DFT results

* PdIrZr6 in I4/mmm, No. 139: r2SCAN e-ph resistivity at 300 K (I ∥ ab) 56.21 μΩ cm, c-axis electron-phonon resistivity at 300 K 61.85 μΩ cm, total EPC strength λ 0.704, average distance an electron travels between collisions at 300 K 2.931 nm
* Al2ZnB6 in P6/mmm, No. 191, on the lattice of MgAl2B6: PBEsol e-ph resistivity at 300 K (I ∥ ab) 4.719 μΩ cm, c-axis electron-phonon resistivity at 300 K 2.748 μΩ cm, total EPC strength λ 0.298, average distance an electron travels between collisions at 300 K 34.94 nm
* VZrN2 in P-6, No. 174: r2SCAN e-ph resistivity at 300 K (I ∥ ab) 105.0 μΩ cm, c-axis electron-phonon resistivity at 300 K 123.6 μΩ cm, total EPC strength λ 0.542, average distance an electron travels between collisions at 300 K 2.414 nm
* CdNb2C in P6_3/mmc, No. 194: r2SCAN e-ph resistivity at 300 K (I ∥ ab) 55.11 μΩ cm, c-axis electron-phonon resistivity at 300 K 42.87 μΩ cm, total EPC strength λ 0.332, average distance an electron travels between collisions at 300 K 5.936 nm
* ordered Mg0.5Zn0.5Zr in P4/mmm, No. 123: r2SCAN e-ph resistivity at 300 K (I ∥ ab) 28.97 μΩ cm, c-axis electron-phonon resistivity at 300 K 47.83 μΩ cm, total EPC strength λ 0.572, average distance an electron travels between collisions at 300 K 4.019 nm
* Al5Rh4Ta in P4/mmm, No. 123, on the lattice of TaNi4Al5: r2SCAN e-ph resistivity at 300 K (I ∥ ab) 8.579 μΩ cm, c-axis electron-phonon resistivity at 300 K 11.45 μΩ cm, total EPC strength λ 0.176, average distance an electron travels between collisions at 300 K 26.07 nm
* CuPd in P3m1: PBEsol e-ph resistivity at 300 K (I ∥ ab) 3.492 μΩ cm, c-axis electron-phonon resistivity at 300 K 4.604 μΩ cm, total EPC strength λ 0.141, average distance an electron travels between collisions at 300 K 24.15 nm; vs lab value: CuPd (Pm-3m): resistivity = 5.48 μΩ cm (polycrystal, 295 K, resistometry)
* MoNiSi2 in P4/nmm: PBEsol (remark: doubtful) e-ph resistivity at 300 K (I ∥ ab) 34.20 μΩ cm, c-axis electron-phonon resistivity at 300 K 31.06 μΩ cm, total EPC strength λ 0.093, average distance an electron travels between collisions at 300 K 14.82 nm
* W4Nb2C3Si3 in P3m1: r2SCAN e-ph resistivity at 300 K (I ∥ ab) 75.38 μΩ cm, c-axis electron-phonon resistivity at 300 K 570.4 μΩ cm, total EPC strength λ 0.584, average distance an electron travels between collisions at 300 K 2.856 nm
* TiPt3 in I4/mmm: PBEsol e-ph resistivity at 300 K (I ∥ ab) 25.97 μΩ cm, c-axis electron-phonon resistivity at 300 K 13.15 μΩ cm, total EPC strength λ 0.264, average distance an electron travels between collisions at 300 K 8.534 nm
* AuZr in P4/mmm, No. 123, on the lattice of TiAu: r2SCAN e-ph resistivity at 300 K (I ∥ ab) 9.343 μΩ cm, c-axis electron-phonon resistivity at 300 K 10.04 μΩ cm, total EPC strength λ 0.537, average distance an electron travels between collisions at 300 K 7.217 nm
* titanium monoboride in I4_1/amd, No. 141: r2SCAN e-ph resistivity at 300 K (I ∥ ab) 16.15 μΩ cm, c-axis electron-phonon resistivity at 300 K 42.28 μΩ cm, total EPC strength λ 0.268, average distance an electron travels between collisions at 300 K 6.819 nm; vs lab value: TiB (Pnma): resistivity = 40 μΩ cm (293 K); TiB (rhombic, Pnma): resistivity = 40 μΩ cm
* Al3CuHf3Si2 in P-62m, No. 189: PBEsol (remark: doubtful) e-ph resistivity at 300 K (I ∥ ab) 65.18 μΩ cm, c-axis electron-phonon resistivity at 300 K 64.63 μΩ cm, total EPC strength λ 0.156, average distance an electron travels between collisions at 300 K 9.559 nm
* NbTiP2 in R3m, No. 160: r2SCAN e-ph resistivity at 300 K (I ∥ ab) 38.08 μΩ cm, c-axis electron-phonon resistivity at 300 K 30.62 μΩ cm, total EPC strength λ 0.529, average distance an electron travels between collisions at 300 K 4.080 nm
* V3Ta5 in P4/mmm: r2SCAN e-ph resistivity at 300 K (I ∥ ab) 24.00 μΩ cm, c-axis electron-phonon resistivity at 300 K 40.95 μΩ cm, total EPC strength λ 1.235, average distance an electron travels between collisions at 300 K 1.876 nm
* Al3Ag2Ba in P6/mmm, No. 191: r2SCAN e-ph resistivity at 300 K (I ∥ ab) 19.38 μΩ cm, c-axis electron-phonon resistivity at 300 K 12.77 μΩ cm, total EPC strength λ 0.376, average distance an electron travels between collisions at 300 K 10.60 nm